* AgIn3P2Te2 (P-4m2, #115): PBEsol cell volume per atom 29 Å³ per atom
* CB4Cl6O (R3m, #160), at 1.5 GPa: HSE06+D3 cell volume per atom 20 Å³ per atom; vs measured: CB4Cl6O (R3m) at ambient pressure: volume = 22.69 Å³/atom (292 K, diffraction)
* Y3GaO6 (Cmc21, #36): PBEsol cell volume per atom 13 Å³ per atom
* Ti3Ru2In3 (P-62m, #189): optPBE-vdW cell volume per atom 18 Å³ per atom
* ordered La2Ni3AuSi0.5Ge3.5 (I-42m, #121), +2% biaxial strain in the (001) plane: HSE06 cell volume per atom 18 Å³ per atom
* GaBAs2 (P-4m2, #115): PBEsol+D3(BJ) cell volume per atom 18 Å³ per atom
* TaNb2Se6H3 (Cm), Cm order with 67% unlike pairs: rVV10 cell volume per atom 17 Å³ per atom
* LaFCl2 (P63/mmc, #194), -0.8% biaxial strain in the (0001) plane: rev-vdW-DF2 cell volume per atom 24 Å³ per atom